According to DFT (LDA), WMoO6 (space group P4/mmm) has an atomic volume of 13.5 Å3/atom.

According to PET-OMat-S+D3(BJ) (machine-learned potential), In2SeS (space group P-6m2) (P-6m2 order with 33% unlike pairs) has an atomic volume of 27.8 Å3/atom.

According to DFT (LDA), PbSnSe2 (space group Pmm2) has an atomic volume of 26.6 Å3/atom.

At the DFT-PBEsol level, TaNbSe8 (space group P422) shows an atomic volume of 22.5 Å3/atom.

According to MACE-MPA-0+D3(BJ) (machine-learned potential), SnGeSi2O8 (space group Imm2) has an atomic volume of 9.4 Å3/atom.

According to rev-vdW-DF2, ScB7P8 (space group Pmm2) has an atomic volume of 15.5 Å3/atom.

At the DFT-r2SCAN level, Pd6AlBBi (space group P-6) (under uniaxial strain of -2.4% in the [0001] direction) shows an atomic volume of 15.0 Å3/atom.

According to DFT-PBE, luzonite-type In3GaAs4 (space group P-43m) (-1.5% (001) biaxial strain) has an atomic volume of 27.9 Å3/atom.

At the DFT-PBEsol level, In2Ga2PAs3 (space group Pm) shows an atomic volume of 24.6 Å3/atom.

According to PET-OMat-S+D3(BJ) (machine-learned potential), GeSi5N8 (space group I-4) (-0.8% (001) biaxial strain) has an atomic volume of 9.8 Å3/atom.

According to MACE-MPA-0 (machine-learned potential), Sc5BN6 (space group R32) has an atomic volume of 12.6 Å3/atom.

In the lab, LuS (Fm-3m) shows a volume of 18.82 Å³/atom (diffraction). According to PET-MAD-S 1.6 (machine-learned potential), lutetium monosulfide (space group P6_3/mmc) has an atomic volume of 19.9 Å3/atom.